Computed values

According to r²SCAN+D3(BJ)-ATM, rubidium lithium iodide (RbLiI2) (Immm, orthorhombic) has an average ε_∞ of 2.908 and a long-wavelength index of refraction (isotropic average) of 1.705. At the r²SCAN level, marcasite-type ruthenium diarsenide (+2% uniaxial strain along [001]) shows an atomic volume of 17.1 Å³/atom. In the lab, unstrained RuAs2 (Pnnm) shows a volume of 16.61 Å³/atom (diffraction). According to rVV10, ZrSeTe (P63mc) has a density of states within about 0.2 eV of the Fermi energy of 0.260 states/eV per atom. According to r²SCAN, CuGaSn intermetallic (Fmmm, orthorhombic) has an atomic volume of 17.9 Å³/atom.